Simulation summary

Within PBE, SnTiO4 (space group Pnc2, no. 30) is found to have a lowest optical phonon at the zone centre (negative if imaginary) of 143.1 cm⁻¹, a mean electronic relative permittivity of 5.592 and a long-wavelength refractive index (mean over directions) of 2.365.

Within r2SCAN, BiNaTe2 (space group P4/mmm, no. 123) is found to have a lattice constant a of 4.513 Å, a lattice constant c of 6.250 Å, a density of 6.356 g/cm³, a mean distance to the nearest neighbour of 3.125 Å and a shortest distance from Bi to another atom of 3.125 Å.

Within CHGNet 0.3.0 (machine-learned potential), K2NiF4-type SRO214 (under biaxial strain of -4.5% in the (001) plane, other dimensions fixed) is found to have an energy relative to the unstrained cell of 65.64 meV/atom and a mean in-plane stress, positive in tension of -19.46 GPa.

Within PBEsol+U, HfSiO4 (space group Cmmm) is found to have a hole mass (harmonic mean over directions) of 1.649 m_e.

Within PET-MAD-S 1.6 (machine-learned potential), Zn2MgS2Se (space group Imm2, no. 44) is found to have a bulk modulus of 64 GPa.

Within optB88-vdW, GaSr6N5 (space group P63/mcm, no. 193) (remark: doubtful: it includes the strain energy of another functional's geometry) is found to have a formation energy of -1.07 eV per atom.

Within PBEsol, ordered K0.5Na0.5I (space group R-3m, no. 166) is found to have an electron effective mass of 0.29 electron masses.

Within PET-MAD-S 1.6 (machine-learned potential), ordered Sn0.875Si0.125 (space group P-43m, no. 215) is found to have a volume of 33.3 Å³ per atom.

As measured, AlSb (F-43m) has a highest zone-centre phonon of 319 cm⁻¹ (infrared reststrahlen reflectivity). cubic aluminium antimonide was studied in PBEsol (remark: without LO-TO splitting), where its highest zone-center phonon equals 311 cm⁻¹.

AgCuAl4 (space group P4/mmm) was studied in PET-OMat-S (machine-learned potential), where its volume equals 17.9 Å³ per atom.

Ni3Pd2CoFe2 (space group C2/m, no. 12) ((010)-plane biaxial strain: +1.6%) was studied in SevenNet-0 (machine-learned potential), where its energy relative to the unstrained cell equals 6.109 meV/atom and its mean in-plane stress, positive in tension equals 4.941 GPa.

Zn6CN2Te (space group Pmn21, no. 31) was studied in PET-MAD-S 1.6 (machine-learned potential), where its formation energy equals 0.17 eV per atom.